* ordered RbCl0.8I0.2 [#139]: DFT-r2SCAN lattice constant a 4.832 Å, lattice parameter c 33.83 Å, D_calc 2.926 g/cc, average nearest-neighbor distance 3.300 Å, separation of the closest pair of atoms 3.248 Å
* Rb2CdSe2O6 [#166], P_O, 1 in 24: DFT-HSE06 lattice constant a 5.856 Å, lattice parameter c 20.25 Å, mean separation between the doped site and its nearest neighbour (NN) 2.229 Å, change in average atomic volume 3.926 %
* Zr2Si [#140], Rh_Zr, 1 in 16: DFT-r2SCAN lattice constant a 6.541 Å, lattice parameter c 5.312 Å, mean dopant-site bond length (CN = 15) 3.161 Å, change in average atomic volume -2.389 %
* Ti2Pt9Pd [#123], Co_Pt (site 3 of 4), 1 in 18: DFT-r2SCAN lattice constant a 3.903 Å, lattice parameter c 11.78 Å, mean dopant-site bond length (CN = 12) 2.716 Å, change in average atomic volume -0.890 %
* Ti2PtNiSi2 [#160]: DFT-r2SCAN lattice constant a 4.038 Å, lattice parameter c 19.82 Å
* Ag2GaBO4 [#82]: DFT-r2SCAN lattice constant a 4.894 Å, lattice parameter c 7.508 Å
* Sr2RuCo3Ge4 [C222], Al substituting for Ge (next to 4 Co), 1 in 12: DFT-r2SCAN lattice constant a 5.774 Å, cell length b 5.776 Å, lattice parameter c 10.77 Å, mean dopant-site bond length (CN = 4) 2.362 Å, change in average atomic volume 0.284 %
* B1 BaO, Si_O, 12.5% Si: DFT-r2SCAN lattice constant a 5.707 Å, mean dopant-site bond length (CN = 6) 3.031 Å, change in average atomic volume 9.084 %
* CdZn2Te3 [#20]: DFT-r2SCAN lattice constant a 6.279 Å, cell length b 18.72 Å, lattice parameter c 6.258 Å
* Hf3InN [Cmcm], Pb substituting for In, 1 in 6: DFT-r2SCAN lattice constant a 3.335 Å, cell length b 11.79 Å, lattice parameter c 9.031 Å, mean dopant-site bond length (CN = 11) 3.107 Å, change in average atomic volume 0.328 %
* TiAu2 [I4/mmm], Pb substituting for Au, 1 in 18: DFT-r2SCAN lattice constant a 3.460 Å, lattice parameter c 8.653 Å, mean dopant-site bond length (CN = 10) 2.914 Å, change in average atomic volume 2.326 %
* YScCS [#186]: DFT-HSE06 lattice constant a 3.573 Å, lattice parameter c 12.39 Å, D_calc 4.312 g/cc, average nearest-neighbor distance 2.482 Å, separation of the closest pair of atoms 2.392 Å
* orthorhombic Cd2SnO4, Si_Cd, 1 in 8: DFT-r2SCAN lattice constant a 5.739 Å, cell length b 9.829 Å, lattice parameter c 3.220 Å, mean dopant-site bond length (CN = 6) 2.329 Å, change in average atomic volume 2.180 %
* rutile SnO2 [P42/mnm], As substituting for Sn, 1 in 8: DFT-r2SCAN lattice constant a 4.745 Å, lattice parameter c 3.186 Å, mean dopant-site bond length (CN = 6) 1.976 Å, change in average atomic volume -1.086 %
* A15 V3Ge [#223], Lu_V, 1 in 24: DFT-r2SCAN lattice constant a 4.779 Å, mean dopant-site bond length (CN = 14) 2.877 Å, change in average atomic volume 2.751 %
* ordered CdS0.5Se0.5 [#25], In_Cd (site 5 of 6), 1 in 16: DFT-r2SCAN lattice constant a 4.268 Å, cell length b 8.521 Å, lattice parameter c 12.04 Å, mean dopant-site bond length (CN = 4) 2.640 Å, change in average atomic volume 1.060 %
* Y2Au3Al4Sn [C222], Ga substituting for Al (site 1 of 3), 1 in 12: DFT-r2SCAN lattice constant a 6.061 Å, cell length b 6.061 Å, lattice parameter c 10.95 Å, mean dopant-site bond length (CN = 4) 2.592 Å, change in average atomic volume 0.043 %
* PdNiGe [#129], Au_Pd, 25% Au: DFT-r2SCAN lattice constant a 3.683 Å, lattice parameter c 6.138 Å, mean dopant-site bond length (CN = 13) 2.871 Å, change in average atomic volume 2.809 %
* PuSi [#62]: DFT-PBEsol lattice constant a 7.812 Å, cell length b 3.810 Å, lattice parameter c 5.622 Å; vs expt.: a = 7.933, b = 3.847, c = 5.727 Å (diffraction, on the paper's own axes)
* LaIrNi2 [#160], Mn_Ir, 1 in 8: DFT-r2SCAN lattice constant a 4.224 Å, lattice parameter c 14.61 Å, mean dopant-site bond length (CN = 7) 2.521 Å, change in average atomic volume -0.214 %
* Sr3Mg2 [P4/mbm], K substituting for Sr (14-fold site), 1 in 24: DFT-r2SCAN lattice constant a 9.373 Å, lattice parameter c 4.879 Å, mean dopant-site bond length (CN = 14) 4.230 Å, change in average atomic volume 0.403 %
* Zr2Pt2AlBi [#122]: DFT-r2SCAN lattice constant a 6.367 Å, lattice parameter c 12.70 Å, D_calc 10.43 g/cc, average nearest-neighbor distance 2.682 Å, mean nearest-neighbour (NN) distance of zirconium for a coordination number of 10 3.011 Å
* L10 NiFe [P4/mmm], Ir substituting for Fe, 1 in 16: DFT-PBEsol lattice constant a 2.473 Å, lattice parameter c 3.557 Å, mean dopant-site bond length (CN = 12) 2.512 Å, change in average atomic volume 1.103 %
* HfZrTiS6 [P3m1], Sb substituting for S (site 6 of 6), 1 in 24: r²SCAN+D3(BJ) lattice constant a 3.591 Å, lattice parameter c 17.48 Å, mean dopant-site bond length (CN = 3) 2.827 Å, change in average atomic volume 1.077 %
* alpha-CuInSe2, Sc_In, 1 in 8: DFT-r2SCAN lattice constant a 5.801 Å, lattice parameter c 11.66 Å, mean dopant-site bond length (CN = 4) 2.588 Å, change in average atomic volume -0.190 %
* Y4SiPTe2 [#10]: DFT-r2SCAN lattice constant a 7.244 Å, cell length b 4.182 Å, lattice parameter c 7.460 Å
* chalcopyrite CuBSe2 [I-42d], Ge substituting for B, 1 in 8: DFT-r2SCAN lattice constant a 5.331 Å, lattice parameter c 9.956 Å, mean dopant-site bond length (CN = 4) 2.490 Å, change in average atomic volume 4.626 %
* Hf5Se7Te3 [P3m1]: r²SCAN+D3(BJ) lattice constant a 3.805 Å, lattice parameter c 32.02 Å
* Sn4S3Se2Te3 [#156]: r²SCAN+D3(BJ) lattice constant a 3.864 Å, lattice parameter c 25.20 Å
* Ag2SiSe3 [P21/c], Sb substituting for Se (4-fold site), 1 in 12: DFT-r2SCAN lattice constant a 6.925 Å, cell length b 6.961 Å, lattice parameter c 14.05 Å, mean separation between the doped site and its nearest neighbour (NN) 2.529 Å, change in average atomic volume 1.960 %
* Ta2Si [#140], Cu_Si, 1 in 8: DFT-r2SCAN lattice constant a 6.184 Å, lattice parameter c 5.019 Å, mean dopant-site bond length (CN = 10) 2.600 Å, change in average atomic volume -0.084 %
* IrCo2Ni2Al5 [#99]: DFT-r2SCAN lattice constant a 2.902 Å, lattice parameter c 14.26 Å, D_calc 7.778 g/cc, average nearest-neighbor distance 2.481 Å, separation of the closest pair of atoms 2.463 Å